C15 SrIr2 by GGA-PBEsol => Poisson's ratio (Hill average) 0.343, longitudinal speed of sound in a polycrystal 4.171 km/s, transverse speed of sound in a polycrystal 2.038 km/s, elastic Debye temperature 257.3 K; vs experiment: Debye temperature = 214 K (cubic Laves phase C15 (MgCu2 type), ceramic, calorimetric, specific heat)
Cu3OI [#221] by GGA-PBEsol => Poisson's ratio (Hill average) 0.461, longitudinal speed of sound in a polycrystal 3.911 km/s, transverse speed of sound in a polycrystal 1.050 km/s, elastic Debye temperature 146.1 K
Li2O [Fm-3m], at 2.5 GPa by GGA-PBEsol => Poisson's ratio (Hill average) 0.178, longitudinal speed of sound in a polycrystal 9.638 km/s, transverse speed of sound in a polycrystal 6.032 km/s, elastic Debye temperature 996.8 K
Hf3ZrN4 [#221] by GGA-PBEsol => Poisson's ratio (Hill average) 0.251, longitudinal speed of sound in a polycrystal 6.407 km/s, transverse speed of sound in a polycrystal 3.692 km/s, elastic Debye temperature 540.8 K
cubic antiperovskite Sr3SnO by GGA-PBEsol => Poisson's ratio (Hill average) 0.183, longitudinal speed of sound in a polycrystal 4.506 km/s, transverse speed of sound in a polycrystal 2.806 km/s, elastic Debye temperature 308.7 K
calcium oxide (CaO) by GGA-PBE => Poisson's ratio (Hill average) 0.211, longitudinal speed of sound in a polycrystal 7.902 km/s, transverse speed of sound in a polycrystal 4.780 km/s, elastic Debye temperature 651.3 K; vs experiment: Poisson's ratio = 0.218 (rock salt, 298 K, Hill average of single-crystal constants, pulse ultrasonics), longitudinal speed of sound = 8.155 km/s (rock salt, 298 K, Hill average of single-crystal constants, ultrasonic pulse), transverse speed of sound = 4.92 km/s (298 K), Debye temperature = 654 K (lime, from elastic constants)
aluminum antimonide (AlSb), uniaxial [111] strain of +0.75% by GGA-PBEsol => Poisson's ratio (Hill average) 0.267, longitudinal speed of sound in a polycrystal 4.659 km/s, transverse speed of sound in a polycrystal 2.629 km/s, elastic Debye temperature 282.5 K; vs experiment: unstrained AlSb (F-43m): Poisson's ratio = 0.268 (isotropic average of measured elastic constants), longitudinal speed of sound = 4.85 km/s (298 K), transverse speed of sound = 2.84 km/s, Debye temperature = 292 K (referred to 0 K)
cubic perovskite rubidium zinc fluoride by GGA-PBEsol => Poisson's ratio (Hill average) 0.294, longitudinal speed of sound in a polycrystal 5.099 km/s, transverse speed of sound in a polycrystal 2.754 km/s, elastic Debye temperature 381.2 K
NbTaW2 [Cmm2] by r²SCAN => Poisson's ratio (Hill average) 0.341, longitudinal speed of sound in a polycrystal 4.788 km/s, transverse speed of sound in a polycrystal 2.353 km/s, elastic Debye temperature 307.0 K
cubic barium fluoride [#225] by GGA-PBEsol => Poisson's ratio (Hill average) 0.318, longitudinal speed of sound in a polycrystal 4.385 km/s, transverse speed of sound in a polycrystal 2.266 km/s, elastic Debye temperature 282.1 K; vs experiment: Poisson's ratio = 0.309 (fluorite, 298 K, Hill average, pulse superposition), longitudinal speed of sound = 4.35 km/s (fluorite, polycrystal), transverse speed of sound = 2.28 km/s (fluorite, polycrystal), Debye temperature = 283 K (cubic)
L12 scandium trialuminide by GGA-PBEsol => Poisson's ratio (Hill average) 0.184, longitudinal speed of sound in a polycrystal 7.830 km/s, transverse speed of sound in a polycrystal 4.871 km/s, elastic Debye temperature 623.0 K; vs experiment: Poisson's ratio = 0.201
B1 potassium bromide by GGA-PBEsol => Poisson's ratio (Hill average) 0.279, longitudinal speed of sound in a polycrystal 3.091 km/s, transverse speed of sound in a polycrystal 1.711 km/s, elastic Debye temperature 173.9 K; vs experiment: Poisson's ratio = 0.272 (rock salt, 293 K, Hill average of single-crystal constants, resonance), longitudinal speed of sound = 3.032 km/s (NaCl structure, polycrystal, derived from elastic constants and density, VRH average), transverse speed of sound = 1.695 km/s (isotropic speed), Debye temperature = 170 K (NaCl type, from elastic constants)